DFT results

Within AM05, CdMgS2 in R3m, #160 (biaxial ε∥ = +0.5%, (0001) plane) is found to have an energy relative to the unstrained cell of 0.378 meV/atom and a mean in-plane stress, positive in tension of 0.489 GPa.
NaPb in P4/mmm, #123 was studied in PET-MAD-S 1.6 (machine-learned potential) (remark: without LO-TO splitting), where its highest zone-center phonon frequency equals 171 cm⁻¹.
Within PBEsol+D3(BJ), Ga3PAs2 in P3m1, #156 is found to have a volume of 21.6 Å³ per atom.
MoTiS4 in P-4m2, #115 was studied in DFT (PBEsol), where its density of states within about 0.2 eV of the Fermi level equals 0.575 states/eV per atom, its spin polarisation near the Fermi level equals 38.20 % and its largest spin moment on one atom equals 1.234 μB.
NbFeCoSi in F-43m, #216 (-3% [110] uniaxial strain) was studied in CHGNet 0.3.0 (machine-learned potential), where its energy relative to the unstrained cell equals -2.373 meV/atom and its uniaxial stress, positive in tension equals 0.730 GPa.
ScPb2TaO6 in Amm2, #38 (biaxial ε∥ = -1%, (001) plane) was studied in PET-OMat-S (machine-learned potential), where its energy relative to the unstrained cell equals 2.228 meV/atom and its mean in-plane stress, positive in tension equals -2.547 GPa.
Zn3Al2Ge3N8 in Cmm2, #35 (+2.25% (001) biaxial strain, out-of-plane dimension fixed) was studied in DFT-LDA, where its density of states within about 0.4 eV of the Fermi level equals 0.027 states/eV per atom.
Within LAK, PbNdZnTaO6 in F-43m, #216 (20 GPa) is found to have a volume of 11.9 Å³ per atom.
4H-SiC (-0.8% [0001] uniaxial strain) was studied in PET-OMat-S (machine-learned potential) (remark: without LO-TO splitting), where its highest zone-center phonon frequency equals 917 cm⁻¹. In experiments on unstrained SiC (3-layer polytype, F-43m), the highest zone-centre phonon is 795 cm⁻¹ (Raman).
FeSe in Cmme (+0.5% biaxial strain in the (001) plane) was studied in rev-vdW-DF2, where its net magnetic moment equals 0.00 μB per atom.
Within DFT (PBE), BaSrZr2O6 in P4/mmm, #123 is found to have a mean electron effective mass of 0.49 electron masses.
Within DFT-LDA, zinc-blende SiGe in F-43m, #216 is found to have a volume of 20.8 Å³ per atom.
W2BSi in P-6m2, #187 (lattice parameters set to W2CSi values) was studied in DFT (PBE), where its theoretical band gap equals 0.00 eV.
Cs2MoNaF6 in Fm-3m, #225 was studied in PW91 (remark: doubtful), where its mean electron effective mass equals 7.43 electron masses.
FeCo2Ni3 in P2/m, #10 was studied in EAM (force field), where its volume equals 11.1 Å³ per atom.
ScPb2TaSe6 in Fm-3m, #225 was studied in DFT (PBE), where its density equals 6.827 g/cm³, its mean distance to the nearest neighbour equals 2.759 Å, its lattice constant a equals 10.27 Å and its mean distance from the Se site to its 2 nearest neighbours equals 2.568 Å.